Simulation summary

| crystal | space group | theory | atomic volume [Å³ per atom] | measured |
|---|---|---|---|---|
| CoMnF4 | R-3m | r²SCAN+U | 11 | - |
| Ge3P2 | Imma, orthorhombic | r²SCAN | 25 | - |
| FeSb2 | Pnnm, orthorhombic | r²SCAN | 21 | volume = 20.32 Å³/atom (diffraction) |
| F6KLiSi | P-31c, trigonal | r²SCAN+rVV10 | 13 | - |